First-principles data

[DFT (r2SCAN)] TiS2 (P42/mnm), at 2 GPa: V/N = 19.2 Å3/atom [experiment: TiS2 (C2/m) at ambient pressure: volume = 39.12 Å³/atom (diffraction)]
[MACE-MPA-0 (machine-learned potential)] alpha-B (R-3m), +2.25% uniaxial strain along [11-20]: V/N = 7.2 Å3/atom [experiment: unstrained B (R-3m): volume = 7.32 Å³/atom (diffraction)]